First-principles data

As2Se3 [P-3m1] | rev-vdW-DF2 | average volume per atom 23.6 Å³ per atom; vs expt.: As2Se3 (P21/c): volume = 25.62 Å³/atom (diffraction)
rhombohedral K3CuC4N4 [R3c] | PET-OMat-S (machine-learned potential) | average volume per atom 20.1 Å³ per atom